DFT results

- SrCu2SiS4 [I-42m]: r²SCAN+SOC (remark: doubtful: it includes the strain energy of another functional's geometry) formation enthalpy -1.1 eV/atom
- lautite (CuAsS): r2SCAN (remark: doubtful: it includes the strain energy of another functional's geometry) formation enthalpy -0.2 eV/atom [experimental value: formation enthalpy -64.11 kJ/mol (298 K, EMF with Cu+ solid electrolyte)]
- CoSbP [P21/c, #14]: PBEsol formation enthalpy -0.5 eV/atom
- Ti2Al3 [P4/m]: PET-OMat-S (machine-learned potential) formation enthalpy -0.4 eV/atom